DFT results

Compound; Space group; Case; observed; Method; Remark; Result
Ni; I4/mmm; -; Ni (Fm-3m): volume = 10.94 Å³/atom (diffraction); WC; -; atomic volume 10.4 Å3/atom
rhombohedral scandium oxide; R-3c; keeping the In2O3 lattice; unstrained Sc2O3 (bixbyite, Ia-3): static permittivity = 14; PBEsol; -; ε(0) 34.9
18H-SiC; P3m1; -; SiC (3C, F-43m): smallest direct gap = 6.0 eV (298 K); GFN1-xTB (tight binding); -; calculated minimum direct band gap 3.050 eV
hexagonal yttrium orthoferrite; P63/mmc; (0001) plane strained biaxially by +3%; -; r2SCAN; not the ground state; magnetic moment per atom 1.00 Bohr magnetons per atom